Calculated properties

TaVGe2 in R-3m by PET-OMat-S (machine-learned potential) (remark: not the ground state; without LO-TO splitting) => highest phonon wavenumber at q = 0 (without LO–TO splitting) 270 cm-1
ordered Mg0.5Cd0.5S in No. 160, (10-10)-plane biaxial strain: +3%, cell clamped out of plane by DFT (PBEsol) (remark: without LO-TO splitting) => highest phonon wavenumber at q = 0 (without LO–TO splitting) 299 cm-1
ordered Mg0.5Cd0.25Zn0.25O in No. 123, (110)-plane biaxial strain: +2%, cell clamped out of plane by DFT (PBEsol) (remark: without LO-TO splitting) => highest phonon wavenumber at q = 0 (without LO–TO splitting) 526 cm-1
tin(II) sulfide, ultrathin sheet, uniaxially strained by +3.2% along a shortest lattice vector by PET-OMat-S (machine-learned potential) (remark: without LO-TO splitting) => highest phonon wavenumber at q = 0 (without LO–TO splitting) 297 cm-1
Zn4As3 in R-3m by PET-OMat-S (machine-learned potential) (remark: doubtful: it relaxed to a cell whose proportions differ from the given one's by over 8%; without LO-TO splitting) => highest phonon wavenumber at q = 0 (without LO–TO splitting) 167 cm-1
MgLi2 in No. 227 by r2SCAN meta-GGA (remark: without LO-TO splitting) => highest phonon wavenumber at q = 0 (without LO–TO splitting) 501 cm-1
CuInC2O6 in No. 148 by DFT (PBEsol) (remark: without LO-TO splitting) => highest phonon wavenumber at q = 0 (without LO–TO splitting) 1371 cm-1
In2GaSb3 in Imm2, +2.4% uniaxial strain along [100] by DFT (PBEsol) (remark: without LO-TO splitting) => highest phonon wavenumber at q = 0 (without LO–TO splitting) 204 cm-1
Rb4PtNiH4 in No. 123 by MACE-MPA-0 (machine-learned potential) (remark: without LO-TO splitting) => highest phonon wavenumber at q = 0 (without LO–TO splitting) 1912 cm-1
LaAgSeTe in No. 14 by SevenNet-0+D3(BJ) (machine-learned potential) (remark: without LO-TO splitting) => highest phonon wavenumber at q = 0 (without LO–TO splitting) 162 cm-1
hawleyite (cadmium(II) sulfide), biaxial ε_∥ = -0.75%, (110) plane by DFT (PBEsol) (remark: without LO-TO splitting) => highest phonon wavenumber at q = 0 (without LO–TO splitting) 238 cm-1 [lab value: CdS (F-43m): highest zone-centre phonon = 246 cm⁻¹ (film, 4.1 nm, 100 K, in situ resonant Raman)]
InGaNSb in Pmm2 by DFT (PBE) (remark: without LO-TO splitting) => highest phonon wavenumber at q = 0 (without LO–TO splitting) 487 cm-1
ordered Sn0.625Si0.375 in No. 215 by DFT-LDA (remark: without LO-TO splitting) => highest phonon wavenumber at q = 0 (without LO–TO splitting) 342 cm-1
GaAlNP in No. 156, biaxial ε_∥ = -3%, (10-10) plane by DFT (PBEsol) (remark: without LO-TO splitting) => highest phonon wavenumber at q = 0 (without LO–TO splitting) 705 cm-1
InAlAsSb in Pmm2, -1.2% biaxial strain in the (001) plane by PET-MAD-S 1.6 (machine-learned potential) (remark: without LO-TO splitting) => highest phonon wavenumber at q = 0 (without LO–TO splitting) 333 cm-1
NiAs-type platinum monobismuthide by DFT (PBEsol) (remark: without LO-TO splitting) => highest phonon wavenumber at q = 0 (without LO–TO splitting) 172 cm-1
rock-salt zirconium mononitride in No. 225 by DFT (PBE) (remark: without LO-TO splitting) => highest phonon wavenumber at q = 0 (without LO–TO splitting) 477 cm-1
BiAsSe2Te in No. 160, fixed BiSbSe2Te cell by PBE+D3(BJ) (remark: without LO-TO splitting) => highest phonon wavenumber at q = 0 (without LO–TO splitting) 183 cm-1
Ta2NbVO10 in No. 6 by PET-OMat-S (machine-learned potential) (remark: without LO-TO splitting) => highest phonon wavenumber at q = 0 (without LO–TO splitting) 971 cm-1
B2 ScRu, +3% axial strain in the [110] direction by r2SCAN meta-GGA (remark: without LO-TO splitting) => highest phonon wavenumber at q = 0 (without LO–TO splitting) 219 cm-1
aluminum diboride in No. 191, biaxial ε_∥ = -1.5%, (0001) plane by MACE-MPA-0 (machine-learned potential) (remark: without LO-TO splitting) => highest phonon wavenumber at q = 0 (without LO–TO splitting) 695 cm-1 [lab value: unstrained AlB2 (hexagonal AlB2-type, P6/mmm): highest zone-centre phonon = 980 cm⁻¹ (Raman scattering)]
CrIr3 in Pm-3m by r2SCAN meta-GGA (remark: without LO-TO splitting) => highest phonon wavenumber at q = 0 (without LO–TO splitting) 193 cm-1
ScN in P63mc, on the lattice of InN by DFT-LDA (remark: without LO-TO splitting) => highest phonon wavenumber at q = 0 (without LO–TO splitting) 535 cm-1 [lab value: ScN (Fm-3m): highest zone-centre phonon = 340.7 cm⁻¹ (film, spectroscopic ellipsometry)]
ordered Sn3.5Ge1.5C in No. 156 by MACE-MPA-0 (machine-learned potential) (remark: without LO-TO splitting) => highest phonon wavenumber at q = 0 (without LO–TO splitting) 896 cm-1
ε-indium monoselenide, biaxial ε_∥ = +2%, (0001) plane by PBE+D3(BJ) (remark: without LO-TO splitting) => highest phonon wavenumber at q = 0 (without LO–TO splitting) 217 cm-1 [lab value: unstrained InSe (P-6m2): highest zone-centre phonon = 226 cm⁻¹ (Raman scattering)]
La2SnN2S2 in P-6m2 by PET-MAD-S 1.6 (machine-learned potential) (remark: without LO-TO splitting) => highest phonon wavenumber at q = 0 (without LO–TO splitting) 508 cm-1
In3Ag5O4 in No. 12 by MACE-MPA-0 (machine-learned potential) (remark: without LO-TO splitting) => highest phonon wavenumber at q = 0 (without LO–TO splitting) 445 cm-1
AgCo2 in No. 164, fixed RhCo2 cell by PET-OMat-S (machine-learned potential) (remark: without LO-TO splitting) => highest phonon wavenumber at q = 0 (without LO–TO splitting) 332 cm-1
Be3MnCoZn3 in No. 115 by MACE-MPA-0 (machine-learned potential) (remark: without LO-TO splitting) => highest phonon wavenumber at q = 0 (without LO–TO splitting) 417 cm-1
Hg6SeSTe4 in No. 21 by Stillinger-Weber (force field) (remark: without LO-TO splitting) => highest phonon wavenumber at q = 0 (without LO–TO splitting) 319 cm-1
NaBiF2Br2 in P4mm by SevenNet-l3i5 (machine-learned potential) (remark: without LO-TO splitting) => highest phonon wavenumber at q = 0 (without LO–TO splitting) 263 cm-1
tetragonal barium titanium oxide in No. 99, under 4 GPa pressure by rigid-ion Morse (force field) (remark: doubtful; without LO-TO splitting) => highest phonon wavenumber at q = 0 (without LO–TO splitting) 664 cm-1 [lab value: BaTiO3 (P4mm) at ambient pressure: highest zone-centre phonon = 515 cm⁻¹ (single crystal, Raman)]